An atomically thin sheet of Mo3S5Se in Cm, no. 8 (2 monolayers) was studied in HSE06@PBE, where its calculated smallest direct gap equals 2.083 eV.

Within DFT (r2SCAN), BRbSe3 (001) in P21/c, no. 14 (thickness t = 5.9 Å) is found to have a calculated smallest direct gap of 1.907 eV.

Within revPBE, CuPt-ordered AsGa2P (11-20) (thickness t = 6.0 Å) is found to have a calculated smallest direct gap of 0.764 eV. Measurements on GaP0.5As0.5 (alloy, F-43m) find a smallest direct gap of 2.04 eV (polycrystal, 1e+17 carriers per cm³, 300 K, electroreflectance).

barium sulfide (11-20) in P63/mmc, no. 194 (thickness t = 4.4 Å) was studied in WC, where its calculated smallest direct gap equals 2.214 eV. When bulk BaS (NaCl type, Fm-3m) is measured, the smallest direct gap is 3.94 eV (single crystal, 2 K, direct gap at X point).

wurtzite indium arsenide (11-20) (thickness t = 8.7 Å) was studied in DFT (LDA), where its calculated smallest direct gap equals 0.919 eV. Experimentally, InAs (wurtzite, P63mc) has a band gap of 0.44 eV (nanostructure, 300 K, polarized photocurrent spectroscopy).

InN5Sc4 in C2/m, no. 12 was studied in HSEsol, where its calculated smallest direct gap equals 2.329 eV.

Within DFT (PBEsol), the (010) surface of SrSnO2 in P21/m (4.4 Å film) is found to have a calculated smallest direct gap of 2.155 eV.

Within HSE06@PBE, SSeZn2 (11-20) in R3m, no. 160 (thickness t = 5.8 Å) is found to have a calculated smallest direct gap of 3.254 eV.

Within DFT (r2SCAN), a sheet of PbBr2 in P-3m1 (2 layers) is found to have a calculated smallest direct gap of 3.186 eV. When bulk PbBr2 (Pnma) is measured, the band gap is 4.1 eV (8 K, two-photon excitation spectroscopy).

Within HSE06@PBE, a sheet of CaPb3I8 in P-3m1 (2 layers) is found to have a calculated smallest direct gap of 3.549 eV.

Within hybrid DFT (HSE06), Pb3SSeTe (11-20) in P3m1, no. 156 (thickness t = 8.9 Å) is found to have a calculated smallest direct gap of 1.829 eV.

Within vdW-DF-cx, a sheet of brucite H2MgO2 in P-3m1 (1 layer) is found to have a calculated smallest direct gap of 2.804 eV.

The (001) surface plane of guanajuatite (bismuth selenide) (thickness t = 22.9 Å) was studied in DFT (PBE), where its calculated smallest direct gap equals 0.995 eV. Experiment gives bulk Bi2Se3 (tetradymite type, R-3m) a band gap of 0.28 eV.

In4TeSe2S in Cm was studied in rVV10, where its calculated smallest direct gap equals 0.332 eV.

Within SCAN, the (11-20) surface of LaLuO3 in P3m1 (7.5 Å film) is found to have a calculated smallest direct gap of 3.576 eV. When bulk LaLuO3 (perovskite, Pnma) is measured, the optical gap is 5.6 eV.

An atomically thin sheet of In2SSe in P3m1, no. 156 (2 monolayers) was studied in hybrid DFT (HSE06), where its calculated smallest direct gap equals 2.079 eV.